Ba2CuTeO6 (C2/m), on the r2SCAN structure | r2SCAN with its own U and V | local spin moment on Cu: 0.75 Bohr magnetons
orthorhombic LiCuVO4 | BLYP (remark: it relaxed far from the starting structure) | local spin moment on Cu: 0.55 Bohr magnetons [measured: ordered moment = 0.31 μB (for Cu, by neutron diffraction, on a single crystal)]